Calculations on ZnIn2S4 (indium zinc sulfide) [R3m, no. 160] with r²SCAN+rVV10 yield a slope of Eg versus pressure of 73.8 meV/GPa, a theoretical V(dE_g/dV) of -3.67 eV, a theoretical hydrostatic deformation potential of the lowest direct gap (dE/d ln V) of -3.67 eV and a bulk modulus of 49.6 GPa. With r²SCAN+rVV10, we obtain for CuNa2Se4Sn [I-4, no. 82] a μ_Cu of 0.37 μB and a μ_Se of 0.08 μB. Experimentally, C10H7N5O2 (Cc) has a volume of 10.81 Å³/atom (293 K, diffraction). Calculations on C10H7N5O2 [Cc, no. 9] with r²SCAN+rVV10 yield a volume of 10.1 Å³ per atom. Calculations on Br6PaSn [C2/m, no. 12] with r²SCAN+rVV10 yield a magnetic moment per atom of 0.00 μ_B/atom. Calculations on CHoRh3 [Pm-3m, no. 221] with r²SCAN yield a formation energy per atom of -0.60 eV/atom. Calculations on Cd2Cl2P [P21/c, no. 14] with r²SCAN yield a 4d orbital population per Cd atom (occupied states) of 10, an occupied Cd 4d band center relative to the valence band maximum of -8.36 eV, a 3p orbital population per P atom (occupied states) of 4.1, an occupied P 3p band center relative to the valence band maximum of -2.61 eV, a 3p orbital population per Cl atom (occupied states) of 5.7 and an occupied Cl 3p band center relative to the valence band maximum of -3.47 eV. Calculations on B2Sc2Zn [Cmmm, no. 65] with r²SCAN yield an ε2^inter(0.5 eV) of 27, an ε2^inter(0.75 eV) of 29, an ε2^inter(1 eV) of 9.9, an ε2^inter(1.25 eV) of 8.3, an ε2^inter(1.5 eV) of 9.2 and an ε2^inter(2 eV) of 7.9. With r²SCAN, we obtain for Y3Mg3Ag2 [P-62m] a D(EF) of 0.91 per eV per atom. With r²SCAN+rVV10, we obtain for Ba2CClIN2 [Cm, no. 8] a 5p orbital population per I atom (occupied states) of 5.7, an occupied I 5p band center relative to the valence band maximum of -1.31 eV, a 3p orbital population per Cl atom (occupied states) of 5.8 and an occupied Cl 3p band center relative to the valence band maximum of -1.86 eV. With r²SCAN, we obtain for Rh3Zn2Zr3 [P63/mcm, no. 193] a 4d orbital population per Zr atom (occupied states) of 3.0, a DOS-weighted average of E − EF over occupied Zr 4d states of -2.37 eV, a 4d orbital population per Rh atom (occupied states) of 8.5, a DOS-weighted average of E − EF over occupied Rh 4d states of -2.88 eV, a 3d orbital population per Zn atom (occupied states) of 10 and a DOS-weighted average of E − EF over occupied Zn 3d states of -7.24 eV. Calculations on Ba3IrO9Tb2 [P-3m1, no. 164] with r²SCAN yield a total magnetic moment μ_tot excluding 4f electrons of 0.00 μB per formula unit. With r²SCAN, we obtain for Zr5SiSb3 [P63/mcm] a ħω_p (intraband, unscreened) of 2.59 eV, a lowest of the three principal unscreened plasma energies of 2.28 eV, a ħω of the lowest plasmon of 17.66 eV, a plasmonic FOM (−Re ε/Im ε) at 633 nm of 0.18, a percentage of solar radiation absorbed by an opaque slab of 43 % and a T_vis of a 10 nm film of 28 %. With r²SCAN, we obtain for Bi4Pd15Y [P4/mmm, no. 123] a L* (CIELAB colour) of 83, a CIELAB a* (+ red, − green) of 1, a b* value of 2 and a CIELAB chroma of 2. With r²SCAN+rVV10, we obtain for Mo3Te2Se7Br10 [P-1] a theoretical min. direct gap (incl. SOC) of 1.76 eV. Calculations on Pr2S5U [Pnma, no. 62] with r²SCAN yield a bulk elastic modulus of 76 GPa. Calculations on Cs2Th(AsO4)2 [I41/amd] with r²SCAN yield an EFG Vzz (Cs) of 18.4 ×10²¹ V/m², a quadrupole asymmetry parameter for cesium of 0.91, a magnitude of e²qQ/h at the Cs site of 1.53 MHz, a highest Cs NQR frequency of 0.298 MHz, an EFG Vzz (Th) of 7.28 ×10²¹ V/m² and a quadrupole asymmetry parameter for thorium of 0.00. Calculations on ordered Hf0.5Ti0.5Cr2 [F-43m, no. 216] with r²SCAN yield a formation energy per atom of 0.10 eV/atom. Calculations on Mo4Pt2Rh3 [C2/m, no. 12] with r²SCAN yield a L* (CIELAB colour) of 85, a CIELAB a* (+ red, − green) of 1, a b* value of -1 and a CIELAB chroma of 1. Calculations on Tl2PmTbS4 [P2/m] with r²SCAN+rVV10 yield an average net Bader charge per Tl atom of 0.61 e, an average net Bader charge per Pm atom of 1.93 e, an average net Bader charge per Tb atom of 1.94 e and an average net Bader charge per S atom of -1.28 e. With r²SCAN, we obtain for Gd3P4Pd7 [C2/m, no. 12] a largest spin magnetic moment in an atom-centered sphere of 7.04 μB. With HSE06, we obtain for SrB2O4 (strontium metaborate) [P21/c, no. 14] a theoretical minimum direct energy gap of 8.09 eV and a theoretical band-gap energy (incl. SOC) of 8.09 eV. With r²SCAN+rVV10, we obtain for Bi2O3 [Pbcn] a m*e (∥ layers) of 0.72 m₀, an n-type DOS effective mass of 2.5 m₀, a NC (300 K) of 9.8e+19 cm^-3, an energy separation between the two lowest conduction bands of 0.00 eV, a hole effective mass mp* of 2.0 m₀ and a mh* (∥ layers) of 1.9 m₀. With r²SCAN+U shifted to the HSE06 gap, we obtain for MgNiO8P2Sr [P-1, no. 2] a lowest photon energy with direct absorption coefficient α_dir ≥ 1 μm⁻¹ of 5.63 eV, a theoretical absorption threshold measured from the band-gap energy of 0.23 eV, a lowest photon energy with direct absorption coefficient α_dir ≥ 10 μm⁻¹ of 6.54 eV, a direct-transition absorption coefficient α(589 nm) of 0.00 per μm and an ideal solar conversion efficiency of a 0.5 micron thick PV cell without phonon-assisted absorption of 0.0 %. Calculations on AgCoH6K2 [P-3m1, no. 164] with r²SCAN yield an energy spacing of the two uppermost valence bands of 0.00 eV. Calculations on RuSb2O6 [P42/mnm] with r²SCAN yield a bulk modulus of 191 GPa. With r²SCAN+rVV10 shifted to the HSE06 gap, we obtain for BrClHRb3 [P21/m, no. 11] a lowest photon energy with direct absorption coefficient α_dir ≥ 1 μm⁻¹ of 4.82 eV, a theoretical absorption threshold measured from the band-gap energy of 0.44 eV, a lowest photon energy with direct absorption coefficient α_dir ≥ 10 μm⁻¹ of 4.90 eV, a direct-transition absorption coefficient α(589 nm) of 0.00 per μm and an ideal solar conversion efficiency of a 0.5 micron thick PV cell without phonon-assisted absorption of 0.0 %. Calculations on Rb2LiPCl6 [Fm-3m] with r²SCAN+rVV10 yield a hull distance of 48 meV per atom, a cohesive energy (E_coh) of 3.11 eV/atom and a theoretical density of 2.89 g cm⁻³. With r²SCAN + spin-orbit coupling, we obtain for Br6GeZn2 [C2/c, no. 15] an electronic band gap at the r2SCAN+SOC level of 3.01 eV. Calculations on AgO6SeTe [P-31c, no. 163] with HSE06 yield a theoretical band-gap energy of 0.00 eV. With r²SCAN+rVV10, we obtain for CaNa4Si2Te6 [C2, no. 5] an average net Bader charge per Na atom of 0.85 e, an average net Bader charge per Ca atom of 1.48 e, an average net Bader charge per Si atom of 0.79 e and an average net Bader charge per Te atom of -1.08 e. With r²SCAN, we obtain for CeRuSn [C2/m, no. 12] a ħω_p of 1.55 eV, a square root of the mean-square Fermi velocity of 1.89 ×10⁵ m/s, a ρ·λ of 41.0 ×10⁻¹⁶ Ω m², a ħω_p,min of 1.19 eV, a maximum plasma frequency of 1.81 eV and a resistivity × MFP along the best axis of 32.1 ×10⁻¹⁶ Ω m². With r²SCAN+rVV10, we obtain for C5H6N2O5 [P-1, no. 2] a shortest H–O distance of 0.97 Å, a shortest H–N distance of 1.03 Å, a shortest C–H distance of 1.08 Å, a shortest C–O distance of 1.22 Å and a shortest C–C bond length of 1.36 Å.